compound	symmetry	case	experimental value	theory	remark	result
trigonal CdZnSeTe	P3m1, #156	+3% equibiaxial strain in (10$\bar{1}$0)	-	PET-OMat-S (machine-learned potential)	-	strain-induced change in total energy 12.33 meV atom⁻¹; avg. in-plane stress (+ = tension) 2.144 GPa
hexagonal KSr$_2$AsI$_2$	P$\bar{6}$m2, #187	lattice fixed to that of RbSr$_2$AsI$_2$	-	PET-OMAD-S (machine-learned potential)	without LO-TO splitting	ω$_{max}$(Γ) 192 cm-1
trigonal Ga$_2$AsSb	P3m1, #156	-	-	r²SCAN	-	formation energy per atom -0.29 eV/atom
Cd4S3Se	C2/m	-1.5% biaxial strain in the (001) plane	-	r²SCAN	-	cell parameter a 12.75 angstrom; cell parameter along the b axis 3.844 angstrom; c-axis length 6.850 angstrom; density 6.277 g/cm³; nearest-neighbor distance averaged over all atoms 2.705 angstrom; shortest bond length from Se to its first coordination sphere 2.783 angstrom
monoclinic Sn$_2$SSe$_3$	C2/m, #12	+2% equibiaxial strain in (100)	-	PBE+D3(BJ)	-	strain-induced change in total energy 6.869 meV atom⁻¹; avg. in-plane stress (+ = tension) 2.132 GPa
trigonal TaReS$_2$Te$_2$	P3m1, #156	+1.5% equibiaxial strain in (0001)	-	GGA-PBE	-	DOS within ~0.2 eV of E$_F$ 0.826 states/eV per atom
KInF4	I-4m2	-	-	GGA-PBE	-	calculated minimum direct band gap 4.021 eV
α-beryllium bromide	-	[001] axis strained uniaxially by +1.5%	-	HSE06@PBE	-	calculated minimum direct band gap 6.593 eV
orthorhombic TiMo	Cmmm, #65	[010] axis strained uniaxially by +0.5%	-	GGA-PBE	-	DOS within ~0.2 eV of E$_F$ 1.204 states/eV per atom; mean Fermi velocity ⟨v$_F$⟩ 4.403 10⁵ m/s; strain-induced change in total energy 0.114 meV atom⁻¹; σ$_{uniaxial}$ (tensile > 0) 0.765 GPa
tetragonal FePdCo$_2$	I4/mmm, #139	+2.4% equibiaxial strain in (001)	-	r2SCAN+rVV10	-	net magnetic moment μ 1.78 μ_B/atom
monoclinic Sn$_2$Ge$_3$SiN$_8$	C2, #5	+2.4% equibiaxial strain in (001)	-	GGA-PBE	doubtful	hole conductivity effective mass (directional harmonic mean) 1.677 mₑ
cubic Ba$_2$LaFeO$_6$	Fm$\bar{3}$m, #225	-	-	MS2	-	calculated band gap E$_g$ 0.75 eV
cubic LiZnN (lithium zinc nitride)	F$\bar{4}$3m, #216	-	-	CHGNet 0.3.0 (machine-learned potential)	-	lowest q = 0 optical phonon frequency ν$_{opt}$ (minus sign if imaginary) 253.2 cm-1
rhombohedral CuAlAsCl	R3m, #160	+1.2% equibiaxial strain in (0001)	-	GGA-PBEsol	-	hole conductivity effective mass (directional harmonic mean) 0.345 mₑ; strain-induced change in total energy 2.114 meV atom⁻¹; avg. in-plane stress (+ = tension) 1.413 GPa
rock-salt hafnium carbide	-	+2.25% [001]/[110] shear strain	-	LDA	-	DOS within ~0.2 eV of E$_F$ 0.144 states/eV per atom; strain-induced change in total energy 3.317 meV atom⁻¹; σ$_{shear}$ 4.024 GPa
orthorhombic TiSiO$_4$ (titanium orthosilicate)	Cmmm, #65	-	-	revPBE	-	electron effective mass 0.86 mₑ
SnBiSbS4	I-4m2	at 2 GPa	-	HSE	-	calculated band gap E$_g$ 0.00 eV
half-Heusler TiCoSb	F-43m	-	-	GGA-PBEsol	-	lowest q = 0 optical phonon frequency ν$_{opt}$ (minus sign if imaginary) 238.6 cm-1
monoclinic AuCu$_3$Sn$_4$	P2/m, #10	at 1.5 GPa	-	PET-OMAD-S (machine-learned potential)	-	V/N 19.0 Å³/atom
trigonal LaLuO$_3$ (lanthanum lutetium oxide)	P3m1, #156	-	LaLuO3 (Pnma): optical gap 5.6 eV (at an unstated temperature, on a single crystal)	GGA-PBEsol	-	calculated band gap E$_g$ 3.71 eV
InGa2Sb2As	I-4m2	-	-	PET-OMAD-S (machine-learned potential)	-	V/N 28.4 Å³/atom
cubic HgSO$_4$ (mercuric sulfate)	F$\bar{4}$3m, #216	-	HgSO4 (orthorhombic, Pmn21): formation enthalpy -1.216 eV/atom (298 K)	SevenNet-l3i5 (machine-learned potential)	-	formation energy per atom -0.85 eV/atom
trigonal InAl$_2$As$_2$P	P3m1, #156	-	-	r2SCAN+SOC	-	formation energy per atom -0.56 eV/atom
HfWMo2N4	C2/m	+3% biaxial strain in the (001) plane, other dimensions held	-	SevenNet-l3i5 (machine-learned potential)	-	strain-induced change in total energy 29.31 meV atom⁻¹; avg. in-plane stress (+ = tension) 15.04 GPa
La6AgIn	P-6m2	-	-	GGA-PBEsol	-	density 7.374 g/cm³; nearest-neighbor distance averaged over all atoms 3.301 angstrom; cell parameter a 7.098 angstrom; c-axis length 5.450 angstrom; average of the 12 shortest interatomic distances from the La site 3.495 angstrom
monoclinic MoReTe$_4$	Cm, #8	[010] axis strained uniaxially by -1.5%	-	LDA	-	DOS within ~0.2 eV of E$_F$ 0.401 states/eV per atom
monoclinic Ta$_3$Ir$_2$Co$_6$Al	Cm, #8	at 6 GPa	-	vdW-DF-C09	-	DOS within ~0.4 eV of E$_F$ 1.092 states/eV per atom
t-tellurium	-	-2% equibiaxial strain in (0001)	unstrained Te (P3121): volume 34.00 Å³/atom (diffraction)	GGA-PBEsol	-	V/N 30.9 Å³/atom
tetragonal In$_2$NP	P$\bar{4}$m2, #115	-	-	revPBE	-	isotropic shear modulus μ (Hill approximation) 34.89 GPa; E$_{Hill}$ 90.58 GPa; stiffness matrix element C11 131.7 GPa; stiffness matrix element C12 36.64 GPa; stiffness matrix element C13 58.87 GPa; stiffness matrix element C33 101.0 GPa
monoclinic GaSb$_3$SeTe$_5$	Pm, #6	lattice fixed to that of InSb$_3$SeTe$_5$	-	mBJ	doubtful: so small a gap may close between the k-points	calculated band gap E$_g$ 0.02 eV
NaTcO4	I41/a	at 3 GPa	-	GGA-PBE	-	V/N 13.5 Å³/atom
alpha-Fe2O3	R-3c	+4.5% biaxial strain in the (0001) plane	-	GGA-PBE	-	strain-induced change in total energy 36.25 meV atom⁻¹; avg. in-plane stress (+ = tension) 12.67 GPa